Calculated properties

With r²SCAN, we obtain for Ti2NaO4 [Fd-3m, no. 227] a volume of 11.5 Å³ per atom. Experimentally, Ti2NaO4 (Pnma) has a volume of 10.51 Å³/atom (diffraction). With r2SCAN+rVV10, we obtain for AgLiSiS3 [P21/c, no. 14] a volume of 20.8 Å³ per atom. With r²SCAN, we obtain for a Hf2LuO4N(100) slab [Cmcm, no. 63] a surface energy σ of 1.24 J/m2. With r²SCAN, we obtain for SnBaF4 [P4/nmm, no. 129] an optical dielectric constant calculated with r2SCAN of 3.00. Calculations on MnLi17N6 [Pmmm, no. 47] with r²SCAN yield a volume of 11.0 Å³ per atom. Calculations on the copper interstitial in β′-MoO3 with r²SCAN (remark: may include the filling of a band) yield a Cu–host binding energy for a single guest atom of -0.13 eV. With r2SCAN+rVV10, we obtain for the (11-20) surface of Pb3O2(OH)2 [R3c] a semilocal electron affinity χ = E_vac − EC of 2.73 eV and a semi-local DFT ionization potential (IP) of 5.05 eV. With r2SCAN+rVV10, we obtain for Cs10Si4Te2Se [Cm, no. 8] a calculated band gap of 1.55 eV. With r2SCAN+U, we obtain for VF2 [I4/m, no. 87] a formation energy of -2.93 eV atom⁻¹. With r²SCAN, we obtain for PtBa2 [P-3m1, no. 164] a theoretical density of 5.64 g/cc, an energy above the lowest-energy combination of other phases of -37 meV per atom, an energy of cohesion of 3.97 eV atom⁻¹ and a total density of states (TDOS) at EF of 0.46 per eV per atom. With r²SCAN, we obtain for Sm3Ge6N11 [P4bm, no. 100] (remark: 4f moments left out) a magnetic moment of 0.00 Bohr magnetons per atom. With HSE06, we obtain for CoCa3NaO6 [R-3c, no. 167] a calculated band gap of 1.85 eV. With r²SCAN, we obtain for Pd2Sc [I4/mmm, no. 139] a magnetic moment of 0.00 Bohr magnetons per atom. With r²SCAN, we obtain for Ni4Zn3Ge [Im-3m] a formation energy of -0.24 eV atom⁻¹. With r2SCAN+rVV10, we obtain for Zn3Au2Sr3 [Cmcm, no. 63] a magnetic moment of 0.00 Bohr magnetons per atom. With r²SCAN, we obtain for RhNiTa [I4mm, no. 107] a theoretical density of 13.48 g/cc, an energy above the lowest-energy combination of other phases of 49 meV per atom, an energy of cohesion of 6.45 eV atom⁻¹ and a total density of states (TDOS) at EF of 0.42 per eV per atom.